Calculated properties

The Al self-interstitial in ordered In0.75Al0.25N (space group Cm, no. 8) was studied in DFT-r2SCAN (remark: may include the filling of a band), where its voltage for inserting one aluminum atom equals -0.78 V.

The (10-10) surface plane of C40 NbSi2 was studied in DFT (LDA), where its WF equals 4.15 eV. Measurements on NbSi2 (P6222) find a work function of 4.18 eV (298 K).

Within DFT-r2SCAN, the (112) surface plane of Ba3YMg4 (space group P4/mmm, no. 123) is found to have a WF of 2.63 eV.

GeSiTe3 (space group P21/c, no. 14) was studied in r²SCAN+rVV10, where its formation energy equals 0.00 eV per atom.

Zn2TeCl3 (space group P21/c, no. 14) was studied in r²SCAN+D4, where its cell volume per atom equals 26.4 Å^3/atom.

Within DFT-HSE06, schafarzikite-type ZnSb2O4 is found to have a computed direct band gap of 3.66 eV.

Within DFT-HSE06, Cu2CdGeTe3Se (space group Cm, no. 8) is found to have a computed direct band gap of 0.67 eV.

Within DFT-r2SCAN, LaNiAu2 (space group Cmcm, no. 63) is found to have a bulk elastic modulus of 111 GPa.

Within r²SCAN+rVV10, Na4Al3Si3O12(OH) (space group R3c, no. 161) is found to have a formation energy of -2.81 eV per atom.

The (001) surface plane of HfTiRe (space group P4/nmm, no. 129) was studied in DFT-r2SCAN, where its WF equals 3.68 eV.

Within DFT-r2SCAN, HePd28Au20 (space group P4/mmm, no. 123) (no spin) is found to have a cell volume per atom of 15.8 Å^3/atom.

The (11-3) surface plane of Ca2TiRuO6 (space group P21/c, no. 14) was studied in DFT-r2SCAN, where its IP equals 4.79 eV.

Within r²SCAN+rVV10, CsGdZnTe3 (space group Cmcm, no. 63) is found to have a cell volume per atom of 36.1 Å^3/atom. Experiment gives it a volume of 35.98 Å³/atom (153 K, diffraction).

Ag4SiO4 (space group P42/n, no. 86) was studied in DFT-r2SCAN, where its magnetic moment equals 0.00 μB/atom.

CdTe2 (space group Pa-3, no. 205) was studied in r²SCAN+rVV10, where its magnetic moment equals 0.00 μB/atom.

Within r²SCAN+rVV10, FeSn2(CN)6 (space group P-3, no. 147) is found to have a bulk elastic modulus of 23 GPa.

Ti2SnO6 (space group P42/mnm, no. 136) (species: O2) was studied in DFT-r2SCAN, where its O2 release energy equals 5.61 eV per molecule and its first-step weight loss due to O2 release equals 10.3 %.

LaAsP4 (space group P21/m, no. 11) was studied in DFT-HSE06, where its computed direct band gap equals 1.45 eV and its computed electronic band gap Eg with SOC included equals 0.61 eV.

Within DFT-r2SCAN, ThFe3Al2 (space group Cmmm) is found to have a bulk elastic modulus of 108 GPa.

Within DFT-r2SCAN, Ba4HfTi3O12 (space group I4mm, no. 107) is found to have a formation energy of -3.46 eV per atom.

BaAgSeF (space group P4/nmm, no. 129) was studied in DFT-HSE06, where its computed Eg equals 2.27 eV.

Within DFT-HSE06, InNbF6 (space group R-3, no. 148) is found to have a computed direct band gap of 3.81 eV.

Ca6HfO8 (space group Fm-3m, no. 225) was studied in an estimate of Ce³⁺'s light (PBEsol ΔSCF and a learned potential's force constants, scaled to measurement), where its estimated Ce³⁺ 5d→4f emission energy equals 2.34 eV.

The (112) surface plane of Cu2ZnSnTe2Se2 (space group P1, no. 1) was studied in DFT-r2SCAN (remark: may be polar), where its surface energy per unit area equals 0.39 J m⁻².

Within DFT-r2SCAN, the (110) surface plane of ordered CdSe0.5S0.5 (space group P-4m2, no. 115) is found to have a surface energy per unit area of 0.53 J m⁻².

Within DFT-r2SCAN, NaSrP (space group P-62m) is found to have a shear modulus of elasticity of 32 GPa and a Young's modulus (Y) of 75 GPa.

YCu2Te3 (space group C2/m) was studied in DFT-PBEsol, where its mean surface energy of the equilibrium morphology equals 0.32 J m⁻², its area fraction of the dominant facet family in the Wulff shape equals 30 %, its equilibrium morphology flatness equals 1.36, its equilibrium crystal shape (ECS) elongation equals 1.41, its Wulff shape sphericity Ψ equals 0.87 and its formation energy of a 5 nm nanoparticle equals -0.507 eV per atom.

InAsTe3 (space group R3m, no. 160) was studied in DFT-r2SCAN, where its ρ equals 5.61 g/cm³, its decomposition energy ΔEd (compound minus competing phases) equals 61 meV/atom and its cohesive energy (E_coh) equals 2.58 eV per atom.

The (101) surface plane of MgHf3N4 (space group C2/m, no. 12) was studied in DFT-r2SCAN, where its molecular H2 adsorption energy (DFT, r2SCAN) equals -0.09 eV.

Within DFT-r2SCAN, A15 V3Au is found to have a max. atomic moment of 1.15 Bohr magnetons, a saturation magnetic polarisation Js of 0.00 T, a magnitude of the spin polarisation of the Fermi-level density of states of 0.00 % and an energy gain of the FM state over the most stable alternative spin configuration of -40 meV per magnetic atom.

Co3Pt (space group Pm-3m, no. 221) was studied in DFT-r2SCAN, where its bulk elastic modulus equals 208 GPa.

Within G0W0@r²SCAN (with r²SCAN's spin-orbit coupling added), BaGaF5 (space group P212121, no. 19) is found to have a computed minimum direct band gap (G0W0+SOC) of 10.71 eV and a computed ΔEg (direct minus fundamental, SOC-corrected G0W0) of 0.00 eV.